Computed values

According to DFT-LDA, Al substituting for Ge (site 3 of 3) in a sheet of GeAs (8.33% Al) has a work function of 5.54 eV. At the r2SCAN meta-GGA level, wolframite InNbO4(001) (5.1 Å thin film) shows a surface energy of 1.25 J/m2. According to DFT (PBEsol), ε-FeSi-type NiSi(001) (6.7 Å thin film) has a work function of 4.68 eV. Experiment gives NiSi (Pnma) a work function of 4.84 eV (approximate value). According to rev-vdW-DF2, V_{Nb} (q = 0) in NbMoSSe3 (P3m1) (supercell of 24 atoms) has a density of states within about 0.4 eV of the Fermi level of 0.255 states/eV per atom. At the DFT (PBEsol) level, CdZnSe2(010) (Pmc2_1) (21.6 Å thin film) shows a surface energy of 0.34 J/m2. At the DFT (PBE) level, Re3WS6Se2 (P3m1) (remark: doubtful: it includes the strain energy of another functional's geometry) shows an energy of formation of -0.33 eV/atom. At the DFT (PBEsol) level, P substituting for S in a sheet of MoSTe (14.3% P) (remark: doubtful) shows an ionization energy of 4.39 eV. According to SCAN, In3Al2P2As3 (Cm) has a calculated widest gap near the Fermi level of 0.628 eV and a calculated gap between filled and empty levels of 0.628 eV. At the DFT (PBE) level, a neutral W vacancy in W2MoSi6 (C222) (36-atom cell, from the pure elements) shows a defect formation energy of 2.18 eV. At the PBE+D3 level, the (11-20) surface of AgAuCuSn (P3m1) (6.3 Å film) (remark: doubtful: the k-mesh, or the interpolation on it, may be too coarse) shows a density of states within about 0.2 eV of the Fermi level of 0.356 states/eV per atom. At the PET-OMAD-S (machine-learned potential) level, TiPdPt2Si3Ge (Pm) shows a volume of 15.3 Å³/atom. According to rev-vdW-DF2, V_{S} (q = 0) in WS2 (P6_3/mmc) (S-rich limit, 24-atom supercell) has a defect formation energy of 3.55 eV. At the HSE06@PBE level, SrCl2(010) (Pnnm) (6.6 Å thin film) shows an ionization energy of 8.57 eV. At the WC level, B2 CoFe(110) (6.0 Å thin film) shows a density of states within about 0.2 eV of the Fermi level of 0.751 states/eV per atom, a spin polarisation near the Fermi level of -58.55 % and a largest spin moment on one atom of 2.904 μB. According to DFT-LDA, TaN(10-10) (P6_3/mmc) (10.1 Å thin film) has a density of states within about 0.2 eV of the Fermi level of 0.293 states/eV per atom. According to DFT (PBE), Sr_{K} in buetschliite (K2CaC2O6) (dopant: Sr, 25%) has a calculated widest gap near the Fermi level of 2.244 eV and a calculated gap between filled and empty levels of 0.666 eV. According to rVV10, a nanosheet of PbSiCTe (R3m) (2 monolayers) has a cleavage energy of 0.28 J/m2. At the PBE+D4 level, zinc-blende CdSe(110) (F-43m) (8.7 Å thin film) shows a surface energy of 0.44 J/m2. At the PET-OMAD-S+D3(BJ) (machine-learned potential) level, CdPSe3 (R-3) shows a bulk modulus of 38 GPa. According to PBE+rVV10L, Ni2Cu3Al5 (Cm) has a density of states within about 0.4 eV of the Fermi level of 0.291 states/eV per atom. According to DFT (PBEsol), HgSn3(0001) (P6_3/mmc) (11.0 Å thin film) has a calculated band gap of 0.00 eV. According to HSE06@PBE, the (001) surface of wulfenite (PbMoO4) (I41/a) (9.2 Å film) has a calculated band gap of 4.09 eV. At the DFT (PBE) level, zinc-blende GaBi(110) (11.2 Å thin film) shows a work function of 4.04 eV. According to PET-MAD-S 1.6 (machine-learned potential), Al4P2AsSb (R3m) has a volume of 23.2 Å³/atom. At the PET-OMAD-S (machine-learned potential) level, ZrN (I4/mmm) shows a volume of 11.8 Å³/atom. Measurements on ZrN (Fm-3m) find a volume of 11.99 Å³/atom (diffraction). According to DFT (PBEsol), the (110) surface of MnFeNi2 (Pmmm) (8.0 Å film) (remark: not the ground state) has a net moment of 1.75 μB/atom. At the DFT (PBE) level, C_{Pb} (q = 0) (next to 2 C) in Pb4C3Ge (P-4m2) (supercell of 32 atoms) shows a density of states within about 0.4 eV of the Fermi level of 0.185 states/eV per atom. At the DFT (PBE) level, Ga_{P} (q = 0) (site 2 of 6) in InGa4AlP6 (P1) (24-atom cell, chemical potentials of the pure elements) (remark: doubtful: it includes the strain energy of another functional's geometry) shows a defect formation energy of 2.74 eV. At the DFT (PBE) level, ZnSO4 (I-4) shows an energy of formation of -1.39 eV/atom. In the lab, ZnSO4 (Pnma) shows a formation enthalpy of -983 kJ/mol (powder, standard thermochemical table). According to DFT (PBE), A-type Sc2O3(0001) (16.6 Å thin film) has a calculated smallest direct gap of 4.049 eV. Measurements on bulk Sc2O3 (Ia-3) find a band gap of 6.0 eV (approximate). According to vdW-DF-cx, Hg_{Ga} (site 1 of 4) in Ga4Se3S (P3m1) (sublattice concentration 1/16) (remark: doubtful: it includes the strain energy of another functional's geometry) has a substitution energy of 1.42 eV. According to DFT (PBEsol), Na2MgSn (P63/mmc) (under +1.5% of biaxial strain in the (0001) plane) has a lattice constant a of 5.095 Å and a lattice constant c of 9.915 Å. When unstrained Na2MgSn (P63/mmc) is measured, a = 5.049, c = 10.095 Å (single crystal, single-crystal X-ray diffraction).